DFT results

When Y2ZrTaAs2 (Immm) is calculated with HSE12, the volume per atom is 21.2 Å^3/atom.
When Ga4AlN3O3 (Pmm2) is calculated with GGA-PBEsol, the electron effective mass m* is 0.26 m_0.
We ran B3LYP on BiOsBa2O6 (R-3) (-0.75% strain applied along the [1-100] axis) (remark: not the ground state; doubtful: the cells may differ in a second way, such as a distortion that only some of them made, so their differences needn't come from the stated change) and found that its calculated band gap Eg is 2.35 eV.
When Zr3S5Te (P3m1) (at 6 GPa) is calculated with r²SCAN+D3(BJ)-ATM, the near-Fermi-level density of states (DOS, window half-width ≈ 0.2 eV) is 0.200 states/eV per atom.
We ran GGA-PBEsol on Au5Ni (Cmmm) and found that its minimum optical phonon frequency ω_min at the Γ point (imaginary modes negative) is 72.85 1/cm.
When B2 MnNi (+1.5% strain applied along the [111] axis) is calculated with HISS, the near-Fermi-level density of states (DOS, window half-width ≈ 0.2 eV) is 0.126 states/eV per atom, the spin polarisation near the Fermi level is 100 %, the largest local magnetic moment (spin contribution) is 4.150 μB, the strain energy is 1.684 meV atom⁻¹ and the uniaxial stress σ (positive in tension) is 3.445 GPa.
We ran RPA@r²SCAN on SnIn2MgN4 (I-42m) and found that its enthalpy of formation is -0.25 eV atom⁻¹.
When Cu2AlGaTe4 (I-4) is calculated with HSE, the calculated min. direct gap is 1.679 eV. Experimentally, Cu2AlGaTe4 (alloy, I-42d) has a band gap of 1.42 eV (nanostructure).
When ScHfTaO6 (P42nm) (+4.5% uniaxial strain along [100], other dimensions held) is calculated with r²SCAN, the static dielectric constant ε0 is 40.4.
When hexagonal WC (P-6m2) (+2.4% strain applied along the [0001] axis) is calculated with DFT-LDA, the near-Fermi-level density of states (DOS, window half-width ≈ 0.2 eV) is 0.139 states/eV per atom, the strain energy is 16.39 meV atom⁻¹ and the uniaxial stress σ (positive in tension) is 21.25 GPa.
When Zn4PbTe2Se3 (Cm) is calculated with r²SCAN, the enthalpy of formation is -0.62 eV atom⁻¹.
We ran DFT-LDA on KBrF2 (P63/mmc) and found that its enthalpy of formation is -2.01 eV atom⁻¹.
We ran r²SCAN on C16 NiZr2 and found that its enthalpy of formation is -0.31 eV atom⁻¹. Experimentally, it has a formation enthalpy of -93.5 kJ/mol (by direct synthesis calorimetry).
We ran PBEsol+D3(BJ) on ordered GaP0.8Sb0.2 (I-4) and found that its calculated min. direct gap is 1.344 eV.
We ran HSE on CdZn3Se2Te2 (Cm) (+2.4% biaxial strain in the (001) plane) and found that its calculated min. direct gap is 1.371 eV, its strain energy is 7.343 meV atom⁻¹ and its mean in-plane stress σ∥ (positive = tensile) is 1.747 GPa.
We ran r²SCAN+rVV10 on orthorhombic GeTe ((001) in-plane biaxial strain of +2%) and found that its a is 12.28 Å, its unit-cell parameter b is 4.265 Å, its c-axis lattice parameter is 4.263 Å, its mass per unit volume is 5.956 g/cm^3, its mean distance to the closest neighbouring atom is 2.805 Å and its shortest center-to-vertex distance in the Te coordination polyhedron is 2.805 Å. Measurements on unstrained GeTe (R3m) find a density of 6.14 g/cm³.
When ZrAg2RbKTe4 (P2) is calculated with SevenNet-l3i5 (machine-learned potential) (remark: without LO-TO splitting), the highest Γ-point phonon frequency is 214 1/cm.
When VWS3Te (P3m1) is calculated with HSE06+D3(BJ), the enthalpy of formation is -0.86 eV atom⁻¹.
When Rh5W3 (Amm2) is calculated with PET-OMat-S (machine-learned potential), the minimum optical phonon frequency ω_min at the Γ point (imaginary modes negative) is 95.52 1/cm.
When Mo2Ta2CN3 (Pmm2) is calculated with r²SCAN, the enthalpy of formation is -0.68 eV atom⁻¹.
When C3Ge3Si2 (Pmm2) is calculated with r²SCAN, the volume per atom is 14.5 Å^3/atom.
When LaCl2Br (R-3m) is calculated with r²SCAN+rVV10, the calculated min. direct gap is 3.264 eV.
We ran r²SCAN on CsK2BiF6 (R3) (at 6 GPa) (remark: without LO-TO splitting) and found that its highest Γ-point phonon frequency is 454 1/cm.
When LiTiRhPb (F-43m) (+1% uniaxial strain along [001]) is calculated with GGA-PBEsol, the strain energy is 0.407 meV atom⁻¹ and the uniaxial stress σ (positive in tension) is 0.822 GPa.